SSe2TeZn4 (#121), neutral vacancy on the Se sublattice, 32-atom supercell, referenced to the pure elements | DFT-PBEsol | ΔEf 3.45 eV
NaLiAg8Cl10 (P-1) | MACE-MPA-0 (machine-learned potential) | Hill-averaged shear modulus GH 5.93 GPa | Young's modulus E in the Hill approximation 16.87 GPa | highest Γ-point phonon frequency of the simulation cell 197.1 1/cm | excess enthalpy over a mechanical mixture of C2/m NaAg4Cl5 and C2/m LiAg4Cl5 0.589 meV atom⁻¹ | Poisson's ratio from the Hill-averaged bulk and shear moduli 0.421 | speed of sound (longitudinal, polycrystalline) 3.045 km/s
Ga2AlP2As (P3m1), Mg substituting for Al, 1 in 4 | DFT-r2SCAN | unit cell dimension a 3.903 Å | cell parameter along the c axis 9.715 Å | average of the 4 shortest interatomic distances from the doping site 2.522 Å | volumetric strain based on volume per atom 1.129 %
HfSSe3Ta (#8) | PBE+D3(BJ) | unit cell dimension a 13.53 Å | b lattice parameter 3.534 Å | cell parameter along the c axis 6.144 Å | theoretical density 7.975 g/cm^3 | mean distance to the closest neighbouring atom 2.547 Å | β (conventional cell) 117.0 degrees
titanium niobium oxide TiNbO4 (#65), (010) surface plane, 10.2 Å thick layer | DFT-PBEsol (remark: doubtful: it includes the strain energy of another functional's geometry) | surface energy 0.60 J/m²
zirconium vanadium nitride ZrV2N3 (#164) | DFT-PBE (remark: doubtful: it includes the strain energy of another functional's geometry) | formation energy -1.23 eV atom⁻¹
δ′-NbN (P63/mmc), (10-10) surface, 7.7 Å film | DFT-PBEsol | work function φ 3.67 eV [experiment: NbN (phase not stated): work function = 3.92 eV]
Bi2SeTe2 (#166) | SCAN (remark: doubtful: the gap is so narrow that the bands may be crossed or inverted) | calculated smallest valence-to-conduction band gap at the same k-point 0.099 eV [experiment: band gap = 0.3 eV (kawazulite, rhombohedral tetradymite-type, single crystal, 295 K, infrared reflectance with Kramers-Kronig analysis)]
δ-WN (P-6m2), (11-20) surface, 4.3 Å film | DFT-PBE | average DOS within approximately ±0.2 eV of the Fermi level 0.630 states/eV per atom
Pt-Cu-Al compound PtCuAl4 (#166), neutral Pt on the Al site (10-fold site), 24-atom simulation cell | optB88-vdW | average DOS within approximately ±0.4 eV of the Fermi level 0.355 states/eV per atom
FLi4N (#88), O atom occupying a N lattice site, 1 in every 8 substituted | DFT-PBE (remark: doubtful: it includes the strain energy of another functional's geometry) | substitution energy -2.31 eV
ordered W0.5Mo0.5S2 (#164), neutral W self-interstitial, 36-atom simulation cell | rVV10 (remark: doubtful: the moment doesn't fit the electron count, so bands are partly filled on this k-mesh) | total spin moment per cell 2.75 μB | maximum atom-resolved spin moment 0.885 μB
InGa2Al2As5 (Cm) | DFT (LDA) | calculated HOMO-LUMO gap 0.082 eV
hafnium niobium molybdenum nitride Hf2NbMo3N6 (#189) | DFT-PBEsol | cell volume per atom 10.6 Å3/atom
rock-salt SY (#225), (001) surface plane, 11.1 Å thick layer | LDA (VWN) | average DOS within approximately ±0.2 eV of the Fermi level 0.520 states/eV per atom
covellite CuS (P63/mmc), neutral S vacancy (5-fold site), 36-atom cell, S-rich | PET-MAD-S 1.6 (machine-learned potential) | ΔEf 2.83 eV